Computed values

According to LDA, monoclinic HgCu2GeTeS2Se (space group Cm) has a calculated energy band gap of 0.0 eV.

According to HSE06, orthorhombic CdAsP (space group I2_12_12_1) has a calculated direct gap E_g,dir of 1.757 eV.

According to r²SCAN, tetragonal Ta-Nb-Cu-Ti compound TaNbCu3Ti3 (space group P4mm) has a volume of 15 Å3/atom.

At the evGW0@r2SCAN level, rhombohedral SrGeS2 (space group R-3m) shows a calculated energy band gap of 2.5 eV.

At the GFN1-xTB (tight binding) level, ZB gallium(III) arsenide (+1.5% uniaxial strain along [001]) shows a volume of 24 Å3/atom. When unstrained GaAs (F-43m) is measured, the volume is 22.59 Å³/atom (diffraction).

At the r2SCAN+SOC level, CuYTe2 (space group I-42d) shows a heat of formation of -0.8 eV/atom.

At the HSE06 level, monoclinic Zn2HgCd3Te3Se3 (space group Cm) shows a crystal density of 5.943 g/cm3, an avg. NN distance r_NN of 2.600 angstrom, an a-axis length of 19.21 angstrom, a lattice parameter b of 4.396 angstrom, a unit-cell parameter c of 8.748 angstrom and a conventional unit-cell parameter β of 103.0 degrees.

According to TPSS, orthorhombic Ti-Rh compound TiRh (space group Cmmm) has an electronic density of states near the Fermi level (within about 0.4 eV) of 0.991 states/eV per atom.

According to LDA, trigonal strontium lanthanum platinum arsenide SrLaPt2As2 (space group P-3m1) has an electronic density of states near the Fermi level (within about 0.2 eV) of 0.326 states/eV per atom.

At the PBEsol level, Gd3Pd5RhIn3 (space group Imm2) shows an electronic density of states near the Fermi level (within about 0.4 eV) of 0.609 states/eV per atom, a spin polarization around the Fermi energy of -2.83 %, a Voigt–Reuss–Hill shear modulus of 29.56 GPa, a Hill-averaged Young's modulus of 81.92 GPa, a maximum zone-centre vibrational frequency of the computational cell of 152.7 cm^-1 and a maximum local spin moment of 6.999 μ_B.

At the SevenNet-l3i5 (machine-learned potential) level, PbN3Cl (space group P21/m) (+2.4% uniaxial strain along [001]) (remark: doubtful: it relaxed to a cell whose proportions differ from the given one's by over 8%) shows an E_strained − E_unstrained of 0.668 meV per atom and a tension-positive uniaxial stress of 0.473 GPa.

According to LAK, AuIn2SbTe2 (space group I-4m2) has a volume of 36 Å3/atom.

At the HSE06 level, InAlP2 (space group P-4m2) (-1.5% biaxial strain in the (100) plane) shows a calculated energy band gap of 2.0 eV. Experimentally, Al0.5In0.5P (alloy, F-43m) has a smallest direct gap of 2.61 eV (film, 6e+17 carriers per cm³, p-type cladding layer in laser structure, photoreflectance).

According to PET-OMat-S (machine-learned potential), cubic scandium gallium nitride Sc3GaN (space group Pm-3m) has a volume of 17 Å3/atom.

At the PBEsol+D3(BJ) level, orthorhombic Al2InP2Sb (space group Imm2) (on the lattice of InAl2P2As) (remark: doubtful: the gap is so narrow that the bands may be crossed or inverted) shows a calculated energy band gap of 0.1 eV.

At the BEEF-vdW level, tetragonal AcBaO2I (space group I4mm) shows a volume of 28 Å3/atom.